Simulation summary

CoPtNi2Si4 (space group Pm) | vdW-DF-cx | mean density of states in a window of roughly ±0.2 eV centred on E_F 0.279 states/eV per atom
thallium(I) chloride (TlCl) (space group Pm-3m) | PET-OMat-S (machine-learned potential) | cell volume per atom 29.6 Å^3/atom; vs experiment: volume = 29.68 Å³/atom (diffraction)
Sn3GeO8 (space group C2/m), +3% (001) biaxial strain, out-of-plane dimension fixed | DFT-PBEsol | average nearest-neighbor distance ⟨d_NN⟩ 2.010 angstrom | shortest Ge–neighbor distance in the first coordination shell 1.964 angstrom | largest Ge–ligand distance in the first coordination shell 1.983 angstrom
CdHgSe2 (space group P-4m2) | DFT-PBEsol | G_Hill 14.46 GPa | Hill-averaged Young's modulus 39.68 GPa | relative energy vs. the Pmn21 polymorph 0.75 meV per atom | VRH Poisson's ratio 0.372 | speed of sound (longitudinal, polycrystalline) 3.223 km s⁻¹ | aggregate shear-wave velocity V_S 1.454 km s⁻¹